DFT results

| crystal | symmetry | system | method | remark | result | lab value |
|---|---|---|---|---|---|---|
| ordered Ge$_{0.25}$Si$_{0.75}$ | R3m, no. 160 | +1.5% biaxial strain in the (0001) plane | SevenNet-l3i5 (machine-learned potential) | without LO-TO splitting | top zone-centre optical mode 428 cm-1 | Ge0.25Si0.75 (diamond-type random alloy, Fd-3m): highest zone-centre phonon = 502 cm⁻¹ (film, 300 K, Raman scattering) |
| WReO$_6$ | P4/mmm, no. 123 | +3.6% shear strain between [001] and [100] | revTPSS | - | DOS within ~0.2 eV of E$_F$ 0.169 states/eV per atom | - |
| NbVW$_2$ | P2/m, no. 10 | -2.4% uniaxial strain along [010] | SCAN | - | DOS within ~0.2 eV of E$_F$ 0.747 states/eV per atom; average electron speed at the Fermi level 5.218 10⁵ m/s | - |
| PbSi2C3 | Imm2 | +2.4% uniaxial strain along [010] | GGA-PBE | - | a 3.279 Å; unit cell dimension b 10.15 Å; c-axis length 4.663 Å; density 6.405 g cm⁻³; average nearest-neighbor distance 1.967 Å; shortest C nearest-neighbour distance 1.906 Å | - |